| Compound | Space group | Case | Theory | Remark | Theoretical lowest direct bandgap [eV] | experiment |
|---|---|---|---|---|---|---|
| orthorhombic BaS3 | Aea2, #41 | - | r²SCAN | - | 1.396 | BaS3 (P-421m): optical gap 2.6 eV (give or take 0.1, at room temperature, from a Tauc plot of transmittance, on a polycrystalline film) |
| orthorhombic NbVS5 | Pnma, #62 | - | HISS | doubtful | 0.342 | - |
| trigonal Be3Cd3Se2Te4 | P3m1, #156 | - | GGA-PBEsol | - | 0.344 | - |
| orthorhombic HfSn2GeO8 | Cmm2, #35 | - | MGGAC | - | 3.052 | - |
| orthorhombic B2NP | Pmn21, #31 | at 3 GPa | GGA-PBEsol | doubtful: the gap is so narrow that the bands may be crossed or inverted | 0.601 | - |
| GaPOS3 | P1 | +2.4% uniaxial strain along [001] | mTASK | - | 4.472 | - |
| MgCd2HgS4 | I-42m | +0.5% biaxial strain in the (001) plane | HSE06 | - | 2.147 | - |
| PbS | P21/m | at 6 GPa | HLE16 | - | 1.396 | PbS (rocksalt, Fm-3m) at ambient pressure: smallest direct gap 0.41 eV (300 K, direct) |